{"compound": "rubidium thallium fluoride Rb3TlF6", "space_group": "R-3, #148", "method": "DFT (r2SCAN)", "atomic volume [Å³/atom]": 20.9, "observed": "Rb3TlF6 (I4/mmm): volume = 20.11 Å³/atom (diffraction)"}
{"compound": "PtCuB", "space_group": "R3m", "method": "r2SCAN+rVV10", "atomic volume [Å³/atom]": 11.8}
{"compound": "SrHfP2O8", "space_group": "C2/m, #12", "method": "DFT (r2SCAN)", "atomic volume [Å³/atom]": 13.9}
{"compound": "3R-TaSe2", "space_group": "R3m", "method": "r2SCAN+rVV10", "atomic volume [Å³/atom]": 22.4, "observed": "TaSe2 (P63/mmc): volume = 21.58 Å³/atom (diffraction)"}
{"compound": "LuOI", "space_group": "P4/nmm, #129", "method": "vdW-DF3-opt2", "atomic volume [Å³/atom]": 22.5, "observed": "volume = 22.80 Å³/atom (293 K, diffraction)"}
{"compound": "magnesium zinc tungsten nitride Mg2ZnWN4", "space_group": "Pmn2_1, #31", "method": "DFT (r2SCAN)", "atomic volume [Å³/atom]": 12.6}
{"compound": "GaTeI", "space_group": "Pna21", "method": "rev-vdW-DF2", "atomic volume [Å³/atom]": 36.2}
{"compound": "UGeV2O10", "space_group": "C2/c, #15", "method": "DFT (r2SCAN)", "atomic volume [Å³/atom]": 11.8}
{"compound": "TiO(SO4)", "space_group": "Cc", "method": "DFT (r2SCAN)", "atomic volume [Å³/atom]": 12.1, "observed": "TiO(SO4) (Pnma): volume = 12.95 Å³/atom (298 K, diffraction)"}
{"compound": "BaN3F", "space_group": "P6_3/mmc, #194", "method": "DFT-PBEsol", "atomic volume [Å³/atom]": 19.1}
{"compound": "BiGaO3", "space_group": "Pmc21", "method": "DFT (r2SCAN)", "atomic volume [Å³/atom]": 13.3}
{"compound": "CsICl2", "space_group": "R-3m, #166", "method": "HSE06+D3", "atomic volume [Å³/atom]": 34.1, "observed": "volume = 35.27 Å³/atom (diffraction)"}
{"compound": "Ba3I2F4", "space_group": "I4/mmm, #139", "method": "DFT (r2SCAN)", "atomic volume [Å³/atom]": 26.6}
{"compound": "BiGeAsO6", "space_group": "P312, #149", "method": "hybrid DFT (HSE06)", "atomic volume [Å³/atom]": 11.8}
{"compound": "lithium hafnium fluoride Li2HfF6", "space_group": "P-31m, #162", "method": "DFT (r2SCAN)", "atomic volume [Å³/atom]": 10.9, "observed": "volume = 11.06 Å³/atom (293 K, diffraction)"}
{"compound": "Pd2CuH3", "space_group": "Immm", "method": "DFT (r2SCAN)", "atomic volume [Å³/atom]": 8.4}
{"compound": "Rb4Sb2O5", "space_group": "P21/m", "method": "r2SCAN+rVV10", "atomic volume [Å³/atom]": 22.7}
{"compound": "tantalum ruthenium rhodium boride Ta2Ru3RhB4", "space_group": "P1, #1", "method": "DFT-PBE", "atomic volume [Å³/atom]": 11.4}
{"compound": "LiSr4B3N6", "space_group": "Im-3m", "method": "r2SCAN+rVV10", "atomic volume [Å³/atom]": 14.6, "observed": "volume = 14.80 Å³/atom (diffraction)"}
{"compound": "Bi2I5Cl", "space_group": "Cm", "method": "r2SCAN+rVV10", "atomic volume [Å³/atom]": 41.8}
{"compound": "nickel osmium antimonide NiOsSb4", "space_group": "P2_1/c, #14", "method": "DFT (r2SCAN)", "atomic volume [Å³/atom]": 21.8}
{"compound": "barium lead oxide BaPb2O3", "space_group": "R-3m, #166", "method": "DFT (r2SCAN)", "atomic volume [Å³/atom]": 23.9}
{"compound": "SrPtSn intermetallic", "space_group": "Pnma, #62", "method": "r2SCAN+rVV10", "atomic volume [Å³/atom]": 24.0, "observed": "volume = 23.97 Å³/atom (diffraction)"}
{"compound": "palladium platinum zinc selenide Pd4PtZnSe", "space_group": "P4/mmm, #123", "method": "DFT (r2SCAN)", "atomic volume [Å³/atom]": 15.7}
{"compound": "Na2BH4", "space_group": "P21/m", "method": "DFT (r2SCAN)", "atomic volume [Å³/atom]": 14.1}
{"compound": "Cs3AsO4", "space_group": "I-42m", "method": "DFT (r2SCAN)", "atomic volume [Å³/atom]": 24.4, "observed": "Cs3AsO4 (Pnma): volume = 23.30 Å³/atom (diffraction)"}
{"compound": "MgVPt2", "space_group": "P4/mmm", "method": "DFT (r2SCAN)", "atomic volume [Å³/atom]": 15.0}
{"compound": "niobium carbide NbC", "space_group": "P6_3/mmc, #194", "method": "DFT (r2SCAN)", "atomic volume [Å³/atom]": 11.9, "observed": "NbC (Fm-3m): volume = 11.16 Å³/atom (diffraction)"}
{"compound": "calcium lanthanum nitride Ca2LaN2", "space_group": "P-3m1, #164", "method": "DFT (r2SCAN)", "atomic volume [Å³/atom]": 22.2}
{"compound": "Na2YInO4", "space_group": "C2/m", "method": "DFT (r2SCAN)", "atomic volume [Å³/atom]": 13.1}
{"compound": "NaTi2N3", "space_group": "P-3m1", "method": "DFT-PBEsol", "atomic volume [Å³/atom]": 10.4}
{"compound": "bismuth bromide BiBr3", "space_group": "Cmcm, #63", "method": "r2SCAN+D4", "atomic volume [Å³/atom]": 35.3, "observed": "BiBr3 (C2/m): volume = 36.37 Å³/atom (diffraction)"}